Simulation summary

When Pd<sub>3</sub>Zn<sub>2</sub>In<sub>2</sub> in C2/m, No. 12 is calculated with DFT-r2SCAN, the formation energy per atom is -0.5 eV atom⁻¹.
When MgIrCuGa in F-43m, No. 216 is calculated with DFT-r2SCAN, the real permittivity ε′ at 633 nm is -8.4 and the optical dielectric constant (imaginary part, 633 nm) is 8.9.
When Fe<sub>3</sub>Al in P2/m, No. 10 is calculated with DFT-r2SCAN, the formation energy per atom is -0.1 eV atom⁻¹. Measurements on Fe3Al (Fm-3m) find a formation enthalpy of -78 kJ/mol (assessed experimental data).
When NpCl3 in Cmcm is calculated with r2SCAN+rVV10, the formation energy per atom is -2.5 eV atom⁻¹. When NpCl3 (hexagonal, P63/m) is measured, the formation enthalpy is -904 kJ/mol (298 K).
We ran DFT-r2SCAN on Li<sub>2</sub>RhNpO<sub>6</sub> in P2<sub>1</sub>/c, No. 14 and found that its formation energy per atom is -2.1 eV atom⁻¹.
When ZrMn<sub>4</sub>B<sub>2</sub> in Cmmm, No. 65 is calculated with DFT-r2SCAN, the g(E<sub>F</sub>) is 0.39 per eV per atom.
We ran r2SCAN+rVV10 shifted to the HSE06 gap on Li2Tl3InBr6 in C2/m and found that its index of refraction for b-polarized light (589 nm) is 2.32, its n(589 nm) at 39° from c is 2.34 and its refractive index at 589 nm in a direction 25° from the a axis is 2.39.
When La2ZnS4 in Pnma is calculated with r2SCAN+rVV10, the shear modulus is 18.9 GPa, the Young's modulus is 51.3 GPa, the lateral contraction ratio ν is 0.36, the mass per unit volume is 4.11 g/cm³, the bulk modulus (K) is 59.1 GPa and the elastic anisotropy (universal index) is 0.26.